Calculated properties

LaScSb in No. 139 by DFT-r2SCAN → formation energy per atom -1.02 eV per atom
Ca₆In₂O in No. 225, biaxially strained by +1% in the (110) plane by HSE03 → theoretical VBM–CBM gap 0.00 eV
NaAlS₂ in No. 164 by DFT-PBEsol → mass density 2.656 g cm⁻³, ⟨dNN⟩ 2.535 Å, cell length a 3.530 Å, cell parameter along the c axis 6.612 Å, S-site bond length averaged over the 3 nearest neighbours 2.433 Å
Mn₂PtPdNi₂ in No. 123 by PET-OMat-S (machine-learned potential) → second-order elastic constant C44 90.87 GPa, Poisson's ratio (Hill) 0.342, vL (polycrystal) 4.775 km s⁻¹, S-wave velocity of the polycrystalline material 2.341 km s⁻¹, Debye temperature from elastic constants 329.0 K
Cu₉In₂Ge in No. 123 by WC → density of electronic states g(E) within roughly 0.4 eV on either side of the Fermi level 0.305 states/eV per atom
Ti2Zr2S7Se in P3m1 by rev-vdW-DF2 → average volume per atom 20.9 Å3/atom
InSb₄Te₇ in No. 164, biaxially strained by -0.8% in the (0001) plane by r²SCAN+D3(BJ) → average volume per atom 31.8 Å3/atom
ScSbGa₂O₆ in No. 146, constrained to the ScSbIn₂O₆ lattice by DFT-HSE06 → theoretical direct band gap 3.426 eV
Al₆BAs₇ in No. 160 by DFT-PBEsol → theoretical VBM–CBM gap 0.32 eV
SrCuSeF in No. 129, constrained to the SrCuSF lattice by evGW@r²SCAN → theoretical VBM–CBM gap 3.31 eV [measured: SrCuSeF (P4/nmm): band gap = 2.8 eV (film, UV-vis-NIR optical transmission)]
BiHf₅N₄ in No. 12 by DFT-r2SCAN → density of electronic states g(E) within roughly 0.2 eV on either side of the Fermi level 0.402 states/eV per atom
V2CoIn in Immm by PET-OMat-S (machine-learned potential) → G_VRH 63.81 GPa, Hill-averaged Young's modulus 167.7 GPa, Poisson's ratio (Hill) 0.314, vL (polycrystal) 5.423 km s⁻¹, S-wave velocity of the polycrystalline material 2.823 km s⁻¹, Debye temperature from elastic constants 387.6 K